Compound; Space group; System; Functional; Remark; Result; lab value
orthorhombic Au2Ag7In2Sn; Amm2, no. 38; -; GGA-PBEsol; -; "electronic DOS in a window of about ±0.4 eV centered on the Fermi energy 0.269 states/eV per atom; mixing energy relative to Au2Ag7Sn3 and Au2Ag7In3 in the Amm2 structure 3.398 meV/atom"; -
NbW3S2Se6; P3m1; -; r²SCAN+D3(BJ); -; "length of lattice vector a 3.304 Å; cell parameter along the c axis 25.62 Å"; -
2H-tungsten telluride; -; nanosheet, 4-layer-thick film; HSE06@PBE; -; CBM depth below vacuum 3.46 eV; -
monoclinic Sn3GeO8; P2, no. 3; -; GGA-PBEsol; -; "average distance from Sn to its 6 nearest neighbors 2.071 Å; average distance from Ge to its 6 nearest neighbors 1.928 Å"; -
cubic aluminium phosphide (110) surface; -; film 15.5 angstroms in thickness; DFT-LDA; doubtful: it includes the strain energy of another functional's geometry; surface formation energy 1.08 J/m2; -
CoNbO4; C2/m; -; GGA-PBEsol; -; "length of lattice vector a 12.09 Å; cell parameter along the b axis 3.779 Å; cell parameter along the c axis 6.415 Å; calculated density 5.138 g/cm3; mean nearest-neighbour distance 1.844 Å; angle between the a and c axes of the conventional cell 107.8 deg"; a = 12.129, b = 3.749, c = 6.512 Å (on the paper's own axes)
HfSnS4; Imma; (110) surface, 7.8 Å film; GGA-PBE; -; surface formation energy 0.35 J/m2; -
rhombohedral ZrGe3Si2N8; R-3m, no. 166; neutral N-site vacancy (next to 1 Si), simulation box of 28 atoms; GGA-PBEsol; -; largest atomic shift in the host crystal 0.335 Å; -